Simulation summary

* Mg3ZnSe4 (Pmn21): DFT-HSE06 calculated band gap 3.34 eV
* ErBiO₃ (R3c): r2SCANh (remark: 4f levels left out) calculated band gap 4.29 eV
* CaGd₂O₄ (Fd3̄m): DFT-HSE06 calculated band gap 5.36 eV
* CuGa₂AsS₂ (I4̄m2): r2SCAN+rVV10 calculated band gap 0.41 eV
* La₃ZrO (Pm3̄m): DFT-PBEsol calculated band gap 0.00 eV
* Hf3N4 (Pnma): DFT-r2SCAN calculated band gap 0.30 eV; vs lab value: Hf3N4 (I-43d): band gap 1.8 eV (at an unstated temperature, by x-ray absorption and emission)
* defect chalcopyrite ZnGa2Se4 (I-4): DFT-HSE06 calculated band gap 2.57 eV; vs lab value: band gap 2.2 eV (defect chalcopyrite, 298 K, approximate)
* CuInTeS (I212121): r2SCANh calculated band gap 0.85 eV
* NaZnAs (P4/nmm): G0W0 with spin-orbit coupling calculated band gap 1.29 eV
* ZnCN₂ (I4̄2d): DFT-HSE06 calculated band gap 4.90 eV; vs lab value: band gap 4.32 eV (indirect gap)
* Ca₆Rh₂In (Immm): DFT-r2SCAN calculated band gap 0.00 eV
* GaVF₆ (R3̄): DFT-HSE06 calculated band gap 3.73 eV
* Tb2Te3 (Fddd): an optimally tuned hybrid (remark: 4f levels left out) calculated band gap 1.55 eV
* TaRhP (Pnma): DFT-PBEsol calculated band gap 0.00 eV; vs lab value: band gap 0 eV (C37 (Co2Si type), a metal, no gap)
* InAlN2 (Pna21): DFT-HSE06 calculated band gap 2.81 eV; vs lab value: Al0.5In0.5N (alloy, wurtzite, P63mc): optical gap 2.56 eV (film, sputtered on sapphire, degenerate n-type 10^20-10^21 cm-3, Burstein-Moss shifted)
* CoRu₃ (P6₃/mmc): DFT-r2SCAN calculated band gap 0.00 eV
* Ba₂AsCl (R3̄m): DFT-HSE06 calculated band gap 1.73 eV
* SiTeS (C2/m): DFT-HSE06 calculated band gap 2.46 eV
* Ruddlesden–Popper Sr₃Sn₂O₇ (Cmc2₁): DD-r2SCANH with spin-orbit coupling calculated band gap 5.43 eV
* Li₂Sn₂Se₃ (C2/m): G0W0 with spin-orbit coupling calculated band gap 0.91 eV
* Cu₇Zn₉ (Pm3̄m): DFT-r2SCAN calculated band gap 0.00 eV
* Sr₅Al₆O₁₄ (Cmc2₁): an optimally tuned hybrid with spin-orbit coupling calculated band gap 7.17 eV
* ZrTaSb (I4/mmm): DFT-r2SCAN calculated band gap 0.00 eV
* Al₃BP₄ (P4̄3m): DFT-HSE06 calculated band gap 1.78 eV
* YAgTe₂ (P4̄2₁m): DD-r2SCANH with spin-orbit coupling calculated band gap 1.58 eV
* MgInGaO₄ (R3m): DD-r2SCANH with spin-orbit coupling calculated band gap 5.03 eV
* MgZrO₃ (R3̄): DFT-HSE06 calculated band gap 6.31 eV
* BaAgSeF (P4/nmm): DFT-r2SCAN calculated band gap 1.75 eV
* MgRuF₆ (R3̄): DFT-HSE06 calculated band gap 2.54 eV
* MgPd₅Te (P4/mmm): DFT-r2SCAN calculated band gap 0.00 eV
* Ta₄CN (P3̄m1): DFT-r2SCAN calculated band gap 0.00 eV
* Na₇Cd (Fm3̄m): DFT-r2SCAN calculated band gap 0.00 eV